DFT results

- zinc-blende CuCl in F$\bar{4}$3m, +0.75% isotropic strain within the (110) plane: revPBE calculated band gap 0.60 eV; vs experimental value: unstrained CuCl (F-43m): band gap 3.4 eV
- Sc2O3 in R3m: HSE06 calculated band gap 4.63 eV; vs experimental value: Sc2O3 (Ia-3): band gap 6.0 eV (approximate)
- indium titanium arsenide InTiAs$_{2}$ in P3m1: PBEsol calculated band gap 0.00 eV
- ordered Zr$_{0.5}$Ti$_{0.5}$O$_{2}$ in P2$_{1}$/c: PBEsol calculated band gap 2.18 eV; vs experimental value: Zr0.5Ti0.5O2 (alloy, Pbcn): band gap 3.65 eV (diffuse reflectance at room temperature)
- Mo$_{2}$TiS$_{4}$Se$_{2}$, two-dimensional structure: PBE calculated band gap 0.00 eV
- scandium gallium aluminum oxide ScGaAl$_{2}$O$_{6}$ in R3: WC calculated band gap 4.61 eV
- yttrium scandium nitride YSc$_{2}$N$_{3}$ in C2/m, +1% equibiaxial strain in (100), other strain components zero: PBE (remark: doubtful: the gap is so narrow that the bands may be crossed or inverted) calculated band gap 0.06 eV
- strontium lead copper oxide SrPbCuO$_{3}$ in Imm2: LDA calculated band gap 0.00 eV
- As$_{2}$Se$_{3}$, two-dimensional structure: HSE06@PBE calculated band gap 1.23 eV
- t-HfO$_{2}$: PBE0 calculated band gap 7.05 eV; vs experimental value: HfO2 (phase not stated): band gap 5.8 eV (approximate value)
- SiC in R$\bar{3}$m, -1.6% [11$\bar{2}$0] uniaxial strain: HSE06@PBE calculated band gap 1.04 eV; vs experimental value: unstrained SiC (4H, P63mc): band gap 3.2 eV (indirect)
- indium yttrium aluminum nitride InYAl$_{2}$N$_{4}$ in Pmm2: SCAN calculated band gap 0.80 eV
- ordered Cd$_{0.5}$Zn$_{0.5}$SnO$_{2}$ in Pmm2: PBE0 calculated band gap 2.51 eV
- sodium lithium sulfide Na$_{2}$LiS$_{3}$ in Amm2: RPBE calculated band gap 0.60 eV
- lead aluminum titanium oxide PbAl$_{2}$TiO$_{6}$ in P4/mmm, lattice fixed to that of PbAl$_{2}$HfO$_{6}$: r2SCAN calculated band gap 0.64 eV
- Fe$_{2}$Ni intermetallic in C2/m, +1% isotropic strain within the (001) plane: PBEsol calculated band gap 0.00 eV
- akimotoite (MgSiO3) in R-3: BLYP calculated band gap 5.78 eV; vs experimental value: MgSiO3 (enstatite, Pbca): band gap 8.8 eV (300 K, normal-incidence specular reflectance)
- LiCdBi in F-43m, on the lattice of LiMgBi: HSE06 calculated band gap 0.00 eV
- ordered CuGa$_{0.5}$Al$_{0.5}$O$_{2}$ in P$\bar{3}$m1, +2% [0001] uniaxial strain: PBEsol calculated band gap 1.21 eV; vs experimental value: unstrained CuGa0.5Al0.5O2 (alloy, R-3m): band gap 2.84 eV (optical absorption)
- CdCrS2 in R3m, on the lattice of CdCrSe2: r2SCAN calculated band gap 0.00 eV
- Mg2STe in P3m1, -1% biaxial strain in the (0001) plane: RPBE calculated band gap 1.57 eV
- Ru3Ir5 in Amm2, +2.4% biaxial strain in the (001) plane: r2SCAN calculated band gap 0.00 eV
- Ag$_{2}$Cu$_{3}$InSn$_{2}$ intermetallic in Pm, -2% isotropic strain within the (100) plane: r2SCAN calculated band gap 0.00 eV
- silver mercury nitride AgHg$_{2}$N in P4/mmm: HSE06 calculated band gap 0.00 eV